revPBE gives a sheet of AlBN2 (remark: doubtful: the cell and its end members may not have kept one structure) an energy of mixing from BN and AlN as such sheets of 289.7 meV/atom.
DFT (PBE) gives K4ZnAs2 (space group R-3m) a highest zone-centre vibration of the computed cell of 309.8 cm⁻¹.
MS2 gives the (111) surface of fcc Au (11.8 Å film) a surface energy of 1.05 J/m². When Au (fcc, Fm-3m) is measured, the mean surface energy is 1.4 J/m².
rSCAN predicts that a neutral vacancy on the Al sublattice (site 3 of 4) in TiTaAl4 (space group Amm2) (36-atom cell, from the pure elements) (remark: doubtful: it includes the strain energy of another functional's geometry) has a formation energy of 2.15 eV.
HSEsol predicts that the (010) surface of ZrTiO4 (space group P21/m) (7.7 Å film) has a calculated band gap of 5.37 eV. As measured, bulk ZrTiO4 (alloy, Pbcn) has a band gap of 3.65 eV (diffuse reflectance at room temperature).
PET-OMAD-S (machine-learned potential) gives a sheet of InSbTe3 (space group R3m) (1 layer) (remark: doubtful: it includes the strain energy of another functional's geometry) a formation energy of -0.16 eV per atom.
r2SCAN meta-GGA gives InGaAlN3 (space group P21) a calculated band gap of 2.16 eV.
PBE+D3(BJ) predicts that neutral S on the Se site in ordered WS1.5Se0.5 (space group Pmn2_1) (24-atom cell, from the pure elements) has a formation energy of -0.61 eV.
MACE-MPA-0 (machine-learned potential) gives MnCoB4 (space group Pmm2) (remark: doubtful: it relaxed to a cell whose proportions differ from the given one's by over 8%; without LO-TO splitting) a highest zone-center phonon of 797 cm⁻¹.
DFT (PBE) predicts that the (001) surface of SnF2 (space group P4_12_12) (6.4 Å film) has a mean distance to the nearest neighbour of 2.180 Å, a distance between the film's outermost nuclei of 3.890 Å and a shortest distance between two atoms of 2.123 Å.
HSE06@PBE predicts that rock-salt CaSe (space group Fm-3m) has a calculated smallest direct gap of 4.118 eV. In experiments on it, the smallest direct gap is 4.9 eV.
DFT (PBE) gives the (10-10) surface of Hf2CrN3 (space group P-3m1) (11.0 Å film) a surface energy of 2.47 J/m².